Simulation summary

According to r2SCAN, CrMnB3 (Cmcm) has a rigidity modulus of 178 GPa and a Young's modulus E of 407 GPa. At the Boltzmann equation in r²SCAN level, cubic CdO2 (Pa-3) shows a wave-like tunneling fraction of the lattice thermal conductivity at 300 K from the Boltzmann transport equation with r2SCAN of 3.28 %, a ratio of largest to smallest principal lattice thermal conductivity at 300 K from the phonon Boltzmann equation at the r²SCAN level of 1.00, a lattice thermal conductivity along the least conductive direction at 300 K (BTE, r2SCAN) of 9.78 W/mK, an average frequency-normalised phonon linewidth at 300 K (Boltzmann transport, r2SCAN) of 1.90 % and a κl,avg at T = 300 K (r²SCAN) of 9.78 W/mK. According to r²SCAN+U, Co(VO)2(PO4)2 (P21/c) has a compression modulus of 107 GPa. Experiment gives Li6TeO6 (R-3) a volume of 9.70 Å³/atom (diffraction). According to r2SCAN, Li6TeO6 (R-3) has a cell volume per atom of 9.6 Å3/atom.